Calculated properties

SrPd₄In in F-43m, no. 216 | PBEsol | lowest Γ-point phonon frequency excluding acoustic modes (imaginary reported as negative) 53.87 cm^-1 | electron-phonon coupling strength λ 0.425 | electron mean free path at 300 K 5.387 nm
HfRuRhGa in F-43m, +1.5% biaxial strain in the (001) plane | PET-OMat-S (machine-learned potential) | lowest Γ-point phonon frequency excluding acoustic modes (imaginary reported as negative) 156.1 cm^-1
BaSrPt in I4mm, no. 107 | PBEsol | lowest Γ-point phonon frequency excluding acoustic modes (imaginary reported as negative) 47.25 cm^-1 | basal-plane resistivity due to electron-phonon scattering at 300 K 59.85 micro-ohm cm | phonon-limited resistivity along the c axis at 300 K 50.78 micro-ohm cm | electron-phonon coupling strength λ 0.378 | electron mean free path at 300 K 7.142 nm
CdZnSSe in Pmm2, no. 25, under biaxial strain of +2.4% in the (001) plane, other dimensions fixed | r²SCAN | mean nearest-neighbour distance 2.477 Å | min. Se–1NN distance 2.497 Å | first-shell Se bond distance (max.) 2.665 Å
NbSnO₄ in P2₁3, no. 198 | r²SCAN | average volume per atom 14.7 Å³ per atom
NaAuP₂ in Cm, no. 8 | PBEsol | formation energy per atom -0.24 eV atom⁻¹
W₂NiAl₃ in R-3m, no. 166 | MS-B86bl | formation energy per atom -0.25 eV atom⁻¹
Ag₂Zn₂AlInSe₆ in P1, no. 1 | HSE06 | conduction-band effective mass 0.14 m_0
Sr₂Y₂LiAgSe₆ in Amm2, no. 38 | PBEsol | average volume per atom 24.4 Å³ per atom
ZrTi4C5 in I4/m | HSE12s | electronic density of states near the Fermi level (within about 0.2 eV) 0.101 states/eV per atom
NaAg₂InCl₆ in R3, no. 146 | N12 | theoretical E_gap 2.15 eV
Sr₂PdPtAs₂ in Pc, no. 7 | MACE-MPA-0 (machine-learned potential) | bulk modulus K 64 GPa
Mg₂Cd₂SSe₃ in P3m1, no. 156, +2% equibiaxial strain in (11-20) | PBEsol (remark: without LO-TO splitting) | ω_max(Γ) 340 cm^-1
TaVNi₆ in Cmmm, no. 65, +2% [100] uniaxial strain | PBEsol (remark: without LO-TO splitting) | ω_max(Γ) 281 cm^-1
CdMgS₂ in P4/mmm, no. 123 | r²SCAN | formation energy per atom -1.19 eV atom⁻¹
CrFePd₈Au₂ in Fmmm, no. 69 | BLYP (remark: not the ground state; doubtful: it includes the strain energy of another functional's geometry) | formation energy per atom -0.01 eV atom⁻¹
ScAg₂In₄ in P4/mmm, no. 123 | r²SCAN | theoretical E_gap 0.00 eV
Cd2HgZnSe4 in Amm2 | TASK | conduction-band effective mass 0.11 m_0
Mg₂PtPd in Cmmm, no. 65 | PET-MAD-S 1.6 (machine-learned potential) | Hill-averaged shear modulus G_H 32.06 GPa | polycrystalline Young's modulus (Hill) 87.05 GPa | Poisson's ratio from the Hill-averaged bulk and shear moduli 0.358 | aggregate compressional wave velocity V_P 3.938 km s⁻¹ | transverse sound velocity v_t of the polycrystalline aggregate 1.853 km s⁻¹ | θ_D^el 248.7 K
AlInSbBi in Pmm2, no. 25, under biaxial strain of -2.4% in the (010) plane, other dimensions fixed | r²SCAN | mean nearest-neighbour distance 2.710 Å | min. Al–1NN distance 2.657 Å | first-shell Al bond distance (max.) 2.725 Å
MnZn₆CoN₂ in I4/mmm, no. 139 | PBEsol (remark: doubtful) | average volume per atom 12.5 Å³ per atom
Sc2GaAl3 in Pmm2 | HSE06 | electronic density of states near the Fermi level (within about 0.2 eV) 0.307 states/eV per atom
GeSb in Fm-3m, no. 225, in the AuSb lattice | HSE06 | electronic density of states near the Fermi level (within about 0.2 eV) 0.427 states/eV per atom
NaIrTe₂ in P6₃/mmc, no. 194, -1.5% equibiaxial strain in (0001) | HSE06 | lattice parameter a 3.963 Å | unit-cell parameter c 15.01 Å | mass per unit volume 7.649 g cm⁻³ | mean nearest-neighbour distance 2.822 Å | min. Na–1NN distance 3.319 Å | first-shell Na bond distance (max.) 3.319 Å
ε-InSe in P-6m2, no. 187, +0.5% [11-20] uniaxial strain | r²SCAN+D3(BJ) | average volume per atom 29.6 Å³ per atom
PbAg2Se2 in P-3m1 | PET-MAD-S 1.6 (machine-learned potential) | elastic stiffness constant C44 19.99 GPa | Poisson's ratio from the Hill-averaged bulk and shear moduli 0.362 | aggregate compressional wave velocity V_P 3.066 km s⁻¹ | transverse sound velocity v_t of the polycrystalline aggregate 1.426 km s⁻¹ | θ_D^el 164.0 K
InGa6As5Sb2 in Imm2, -1% biaxial strain in the (001) plane | HSEsol | theoretical E_gap 0.60 eV
AgPS in Pnma, -1.2% biaxial strain in the (001) plane | HSE06 | theoretical E_gap 0.91 eV
Ba₂WO₅ in Pnma, no. 62, +3.6% [100] uniaxial strain | r²SCAN | first-shell W bond distance (max.) 2.111 Å | mean transverse normal strain -0.816 %
Ba2ScO3 in Immm, -0.75% uniaxial strain along [001] | HSE06 | electronic density of states near the Fermi level (within about 0.2 eV) 0.106 states/eV per atom | energy difference ΔE with respect to the unstrained lattice 0.417 meV per atom | longitudinal stress in uniaxial tension (+) or compression (−) -0.975 GPa
Au₃In in P4/mmm, no. 123 | r²SCAN | average volume per atom 18.9 Å³ per atom; vs lab value: Au3In (Pmmn): volume = 17.98 Å³/atom (diffraction)
Mg₂LaZnP₃ in P6₃/mmc, no. 194 | PBEsol (remark: without LO-TO splitting) | ω_max(Γ) 416 cm^-1